Simulation summary

MgPbSSe in P6̄m2, hexagonal, +0.8% equibiaxial strain in (0001)
functional: DFT (PBEsol)
lattice parameter a: 3.950 Å
unit-cell parameter c: 13.76 Å
ρ_calc: 6.117 g/cm^3
average nearest-neighbor distance: 2.808 Å
shortest bond length from Se to its first coordination sphere: 2.731 Å
longest Se bond length in the first coordination shell: 3.050 Å

Ba₄Zr₃S₁₀ in I4/mmm, tetragonal, uniaxial [110] strain of -3%
functional: HSE06 hybrid DFT
lattice parameter a: 4.969 Å
unit-cell parameter c: 35.78 Å
ρ_calc: 4.303 g/cm^3
average nearest-neighbor distance: 2.678 Å
shortest bond length from S to its first coordination sphere: 2.484 Å
longest S bond length in the first coordination shell: 2.601 Å

ZnTa2O6 in C2, -2.4% biaxial strain in the (001) plane
functional: r2SCAN meta-GGA
lattice parameter a: 9.708 Å
b: 3.757 Å
unit-cell parameter c: 6.464 Å
ρ_calc: 7.948 g/cm^3
average nearest-neighbor distance: 1.875 Å
shortest bond length from O to its first coordination sphere: 1.805 Å

ThCuPO in P4/nmm, tetragonal, +1% equibiaxial strain in (110)
functional: r2SCAN meta-GGA
lattice parameter a: 3.898 Å
unit-cell parameter c: 8.389 Å
ρ_calc: 8.929 g/cm^3
average nearest-neighbor distance: 2.400 Å
shortest bond length from P to its first coordination sphere: 2.406 Å
longest P bond length in the first coordination shell: 2.406 Å
experiment: unstrained ThCuPO (P4/nmm): a = 3.894 Å

Sc₂W₂BC₂ in P1, triclinic, -1.6% equibiaxial strain in (001)
functional: r2SCAN meta-GGA
lattice parameter a: 5.665 Å
b: 6.278 Å
unit-cell parameter c: 6.404 Å
ρ_calc: 8.961 g/cm^3
average nearest-neighbor distance: 2.131 Å
shortest bond length from C to its first coordination sphere: 2.012 Å

AgSbTe₂ (silver antimony telluride) in Cmmm, orthorhombic
functional: DFT (PBEsol)
lattice parameter a: 5.975 Å
b: 8.369 Å
unit-cell parameter c: 4.271 Å
ρ_calc: 7.539 g/cm^3
average nearest-neighbor distance: 2.934 Å
minimum Ag–neighbor distance d_min: 2.917 Å
experiment: AgSbTe2 (Fm-3m): density = 7.12 g/cm³ (composition may be Ag19Sb29Te52)

Re2GaC in P63/mmc, at 10 GPa
functional: r2SCAN meta-GGA
lattice parameter a: 2.830 Å
unit-cell parameter c: 13.92 Å
ρ_calc: 15.62 g/cm^3
average nearest-neighbor distance: 2.266 Å
shortest bond length from Ga to its first coordination sphere: 2.670 Å
longest Ga bond length in the first coordination shell: 2.830 Å

TaNbV2O6 in R3
functional: DFT (PBEsol)
lattice parameter a: 4.934 Å
unit-cell parameter c: 15.06 Å
ρ_calc: 7.401 g/cm^3
average nearest-neighbor distance: 2.025 Å

FeAl₆Ge₂ in P6̄2m, hexagonal
functional: DFT (PBEsol)
lattice parameter a: 6.721 Å
unit-cell parameter c: 3.617 Å
ρ_calc: 4.259 g/cm^3
average nearest-neighbor distance: 2.480 Å

Ir₂HgGa in P4₂/mmc, tetragonal
functional: r2SCAN meta-GGA
lattice parameter a: 6.383 Å
unit-cell parameter c: 6.146 Å
ρ_calc: 17.37 g/cm^3
average nearest-neighbor distance: 2.662 Å

C₅H₅Cl₃Ti in P2₁/m, monoclinic, P = 1.5 GPa
functional: HSE06+D3
lattice parameter a: 6.309 Å
b: 10.15 Å
unit-cell parameter c: 6.396 Å
ρ_calc: 1.991 g/cm^3
average nearest-neighbor distance: 1.403 Å
experiment: C5H5Cl3Ti (P21/m): a = 6.589, b = 10.395, c = 6.69 Å (296 K, X-ray diffraction, on the paper's own axes)

Co₂Cu₃NiAl₆ in Pm, monoclinic, uniaxial [001] strain of +3%
functional: r2SCAN meta-GGA
lattice parameter a: 6.547 Å
b: 2.809 Å
unit-cell parameter c: 8.478 Å
ρ_calc: 5.953 g/cm^3
average nearest-neighbor distance: 2.474 Å
shortest bond length from Co to its first coordination sphere: 2.422 Å

Pt₃Mn₄ in R3, rhombohedral, P = 10 GPa
functional: DFT (PBEsol)
remark: not the ground state; doubtful: the cells may be in different spin or electronic states, so their differences needn't come from the stated change
lattice parameter a: 6.826 Å
unit-cell parameter c: 6.378 Å
ρ_calc: 15.58 g/cm^3
average nearest-neighbor distance: 2.459 Å
shortest bond length from Pt to its first coordination sphere: 2.515 Å
longest Pt bond length in the first coordination shell: 2.754 Å

Ge₅Si₄C in Imm2, orthorhombic, P = 10 GPa
functional: r2SCAN meta-GGA
lattice parameter a: 3.649 Å
b: 3.694 Å
unit-cell parameter c: 26.07 Å
ρ_calc: 4.607 g/cm^3
average nearest-neighbor distance: 2.221 Å
shortest bond length from Ge to its first coordination sphere: 2.115 Å

Ni₃In in Pm3̄m, cubic
functional: r2SCAN meta-GGA
lattice parameter a: 3.699 Å
ρ_calc: 9.546 g/cm^3
average nearest-neighbor distance: 2.615 Å
shortest bond length from Ni to its first coordination sphere: 2.615 Å
longest Ni bond length in the first coordination shell: 2.615 Å
experiment: a = 3.75 Å (powder)

La4Ni3PtO10 in P-1, -2% biaxial strain in the (001) plane
functional: HSE06 hybrid DFT
lattice parameter a: 5.470 Å
b: 5.501 Å
unit-cell parameter c: 7.766 Å
ρ_calc: 7.791 g/cm^3
average nearest-neighbor distance: 2.036 Å
shortest bond length from Ni to its first coordination sphere: 1.842 Å

Ag₃AsSe₃ in R3c, rhombohedral, -0.75% equibiaxial strain in (0001)
functional: r2SCAN meta-GGA
lattice parameter a: 11.29 Å
unit-cell parameter c: 9.093 Å
ρ_calc: 6.313 g/cm^3
average nearest-neighbor distance: 2.483 Å
shortest bond length from Ag to its first coordination sphere: 2.551 Å
longest Ag bond length in the first coordination shell: 2.845 Å
experiment: unstrained Ag3AsSe3 (R3c): a = 11.299, c = 8.759 Å (diffraction)

Nb8Co4SnSb3 in Cm, -1.2% biaxial strain in the (100) plane
functional: r2SCAN meta-GGA
lattice parameter a: 10.82 Å
b: 7.293 Å
unit-cell parameter c: 7.744 Å
ρ_calc: 8.784 g/cm^3
average nearest-neighbor distance: 2.528 Å
shortest bond length from Sb to its first coordination sphere: 2.574 Å

Cu₂GeS₃ (copper germanium sulfide) in Imm2, orthorhombic
functional: r2SCAN meta-GGA
lattice parameter a: 3.746 Å
b: 11.10 Å
unit-cell parameter c: 5.277 Å
ρ_calc: 4.478 g/cm^3
average nearest-neighbor distance: 2.246 Å
shortest bond length from S to its first coordination sphere: 2.210 Å
experiment: Cu2GeS3 (tetragonal): density = 4.45 g/cm³

Mg₂Y₃ in P4/mmm, tetragonal
functional: r2SCAN meta-GGA
lattice parameter a: 3.761 Å
unit-cell parameter c: 20.47 Å
ρ_calc: 3.617 g/cm^3
average nearest-neighbor distance: 3.326 Å
shortest bond length from Mg to its first coordination sphere: 3.289 Å
longest Mg bond length in the first coordination shell: 3.306 Å

ordered W₀.₇₅Mo₀.₂₅S₂ in Imm2, orthorhombic, P = 2 GPa
functional: r²SCAN+D3(BJ)
lattice parameter a: 3.153 Å
b: 24.12 Å
unit-cell parameter c: 5.462 Å
ρ_calc: 7.227 g/cm^3
average nearest-neighbor distance: 2.396 Å
shortest bond length from W to its first coordination sphere: 2.391 Å

Sc₃S₄ in C2/m, monoclinic, -2.25% equibiaxial strain in (010)
functional: r2SCAN meta-GGA
lattice parameter a: 11.95 Å
b: 3.725 Å
unit-cell parameter c: 6.264 Å
ρ_calc: 3.195 g/cm^3
average nearest-neighbor distance: 2.527 Å
shortest bond length from Sc to its first coordination sphere: 2.501 Å

C₄H₈N₃O₄As in P1, triclinic, P = 0.5 GPa
functional: r²SCAN+D3(BJ)
lattice parameter a: 4.553 Å
unit-cell parameter c: 6.638 Å
ρ_calc: 2.115 g/cm^3
average nearest-neighbor distance: 1.174 Å
shortest bond length from As to its first coordination sphere: 1.495 Å
longest As bond length in the first coordination shell: 1.730 Å

FeAu in R3̄m, rhombohedral, NM calculation
functional: DFT (PBEsol)
lattice parameter a: 2.719 Å
unit-cell parameter c: 12.83 Å
ρ_calc: 15.34 g/cm^3
average nearest-neighbor distance: 2.653 Å